First-principles data

- ZrSe2 (P21/c): HSE06 hybrid DFT calculated band gap 1.03 eV [lab value: ZrSe2 (P-3m1): band gap 1.12 eV (single crystal, optical absorption)]
- HfZrO4 (hafnium zirconate) (P21), (100) surface, 15.1 Å thick layer: DFT (PBE) calculated band gap 3.50 eV
- TiNi (titanium nickelide) (P4/mmm): DFT (PBE) calculated band gap 0.00 eV [lab value: TiNi (phase not stated): band gap 0 eV (metallic, no gap)]
- ilmenite-type cadmium metatitanate (10-11), 4.3 Å thick layer: revPBE calculated band gap 2.47 eV [lab value: CdTiO3 (R-3): band gap 3.98 eV (film, 125.07 nm, UV-Vis transmission)]
- AuPS4 (I-4), (100) surface, 6.6 Å film: HSEsol calculated band gap 1.87 eV
- KScO2 (11-20) (R-3m), 9.6 Å thick layer: HSE06 hybrid DFT calculated band gap 3.69 eV
- Cs2SnBr5Cl (I4mm): HSE06@PBE calculated band gap 2.45 eV
- alpha-germanium(II) sulfide, two-dimensional (2D) nanosheet, 3 monolayers: DFT-LDA calculated band gap 1.32 eV [lab value: GeS (Pnma): band gap 1.6 eV (nanostructure, 60 layers, absorption edge)]
- In2SeS (P63mc), two-dimensional (2D) nanosheet, 3 monolayers: HSE06@PBE calculated band gap 1.56 eV
- Bi, (11-20) film, about 9 Å thick, with As for the outermost Bi: PBE+SOC calculated band gap 0.00 eV
- MnVO4, thin (100)-oriented layer, t_film ≈ 10 Å, surface ∥ parent {110}_tet: DFT (PBE) calculated band gap 0.00 eV
- Al (Fm-3m), (001) surface, 8.1 Å film: RPBE calculated band gap 0.00 eV [lab value: bulk Al (Fm-3m): band gap 0 eV (a metal, no gap)]
- cubic KSF (110), 11.5 Å thick layer: DFT (PBE) calculated band gap 6.64 eV [lab value: bulk K2SiF6 (Fm-3m): optical gap 9.6 eV (powder, 7.3 K, exciton peak in synchrotron VUV luminescence excitation spectrum)]
- thortveitite-type magnesium diarsenate (110), 5.2 Å thick layer: DFT (PBE) (remark: doubtful: the cells may differ in a second way, such as a distortion that only some of them made, so their differences needn't come from the stated change) calculated band gap 3.13 eV
- MgCdTe2 (I-42d): DFT (PBE) calculated band gap 1.62 eV
- InAlS3 (R3c): GW (G0W0@PBEsol) calculated band gap 2.20 eV
- LiInS2 (lithium indium disulfide), thin (11-20)-oriented layer, thickness ≈ 8 Å, indices referred to the ordered cell, Te substituted for the outermost S: HSE06@PBE calculated band gap 2.80 eV
- NbSb2O3 (P4/mmm): DFT (PBE) calculated band gap 0.00 eV
- PdTeSe (P3m1), (11-20) surface, 9.8 Å film: r2SCAN+rVV10 calculated band gap 0.00 eV
- TiGe2O6 (001) (C2/c), 5.2 Å thick layer: HSE06 hybrid DFT calculated band gap 4.57 eV
- Sb2S3 (diantimony trisulfide) (C2/m): PBE+D3(BJ) calculated band gap 0.77 eV [lab value: Sb2S3 (stibnite, Pnma): band gap 1.72 eV]
- FeSb (iron monoantimonide) (P63/mmc), (11-20) surface, 6.0 Å thick layer: DFT (PBEsol) calculated band gap 0.00 eV
- AlGaN2 (P3m1), (11-20) surface, 6.3 Å film: PBE0@PBE calculated band gap 4.26 eV
- HfVNiSi2 (I-4m2): RPBE calculated band gap 0.00 eV
- Fe2PtPd (Pmmm): DFT (PBEsol) calculated band gap 0.00 eV
- rock-salt PbTe (Fm-3m), (001) surface, 16.4 Å film: RPBE calculated band gap 0.96 eV [lab value: bulk PbTe (cubic, Fm-3m): band gap 0.29 eV (300 K)]
- Ti2NbN3 (Immm), (010) surface, 4.3 Å film: DFT (PBE) calculated band gap 0.00 eV
- AlTaO4 (aluminum orthotantalate) (C2/m): HSE06@PBE calculated band gap 6.02 eV
- zinc-blende AlP (F-43m), (110) surface, 7.8 Å film: TPSS calculated band gap 1.55 eV [lab value: bulk AlP (zincblende, F-43m): band gap 2.42 eV (300 K, indirect)]
- YAl3F12 (Im-3m): HSE06@PBE calculated band gap 9.47 eV
- CsNiCl3 (P63/mmc): HSE06 hybrid DFT calculated band gap 4.24 eV [lab value: optical gap 3.51 eV (powder, diffuse reflectance)]
- Hg3Zn2SeTe4 (11-20) (R3m), 4.4 Å thick layer: r2SCAN+D4 calculated band gap 1.97 eV